{"compound": "GeCO4", "space_group": "C2", "system": "at 5 GPa", "method": "PBE", "theoretical Eg (direct) [eV]": 2.969}
{"compound": "CsGeI3", "space_group": "Pm-3m", "system": "on the lattice of CsSnI3", "method": "GW (G0W0@PBE)", "theoretical Eg (direct) [eV]": 1.334, "measured": "unstrained CsGeI3 (R3m): band gap = 1.6 eV"}
{"compound": "galena (PbS)", "space_group": "Fm-3m", "system": "+3.6% shear strain between [001] and [110]", "method": "HSE06@PBE", "theoretical Eg (direct) [eV]": 0.829, "measured": "unstrained PbS (rocksalt, Fm-3m): smallest direct gap = 0.41 eV (300 K)"}
{"compound": "SrHfO3", "space_group": "P4mm", "method": "PBEsol", "theoretical Eg (direct) [eV]": 4.097, "measured": "SrHfO3 (Pnma): band gap = 6.1 eV (film, spectroscopic ellipsometry)"}
{"compound": "RbLuSe2", "space_group": "R-3m", "system": "+4.5% shear strain between [11-20] and [1-100]", "method": "HSE06@PBE", "theoretical Eg (direct) [eV]": 3.306}
{"compound": "Cs2Al2SO3", "space_group": "R-3m", "method": "r²SCAN", "theoretical Eg (direct) [eV]": 4.150}
{"compound": "Zr2PtNiGe2", "space_group": "P-4m2", "system": "on the lattice of Ti2PtNiGe2", "method": "r²SCANh", "theoretical Eg (direct) [eV]": 1.371}
{"compound": "ordered Ge0.4Si0.6", "space_group": "C2/m", "system": "on the lattice of Sn2Si3", "method": "PBEsol", "theoretical Eg (direct) [eV]": 0.240}
{"compound": "1T-SnSe2", "space_group": "P-3m1", "method": "r²SCAN+D3(BJ)", "theoretical Eg (direct) [eV]": 1.472, "measured": "smallest direct gap = 1.62 eV (CdI2 type (C6), direct transition, optical absorption)"}
{"compound": "w-AlN", "system": "+1.12% shear strain between [1-100] and [0001]", "method": "GW (G0W0@PBE)", "theoretical Eg (direct) [eV]": 5.644, "measured": "unstrained AlN (wurtzite, P63mc): band gap = 6.2 eV (300 K, direct)"}
{"compound": "Ga2Al2SbPAs2", "space_group": "Aem2", "system": "-4.5% biaxial strain in the (010) plane", "method": "HSE06", "theoretical Eg (direct) [eV]": 0.732}
{"compound": "InAlO3", "space_group": "R-3c", "method": "WC", "theoretical Eg (direct) [eV]": 1.921}
{"compound": "Al4TeSe2S", "space_group": "P3m1", "method": "HSE06@PBE", "theoretical Eg (direct) [eV]": 2.052}
{"compound": "GaAlN2", "space_group": "Pm", "method": "HSE06@PBE", "theoretical Eg (direct) [eV]": 4.086}
{"compound": "zinc-blende CdTe", "space_group": "F-43m", "system": "+1% biaxial strain in the (111) plane", "method": "PBE", "theoretical Eg (direct) [eV]": 0.497, "measured": "unstrained CdTe (β, F-43m): band gap = 1.44 eV (300 K)"}
{"compound": "Cd5SnS2Se4", "space_group": "P3m1", "method": "PBE0@PBE", "theoretical Eg (direct) [eV]": 2.210}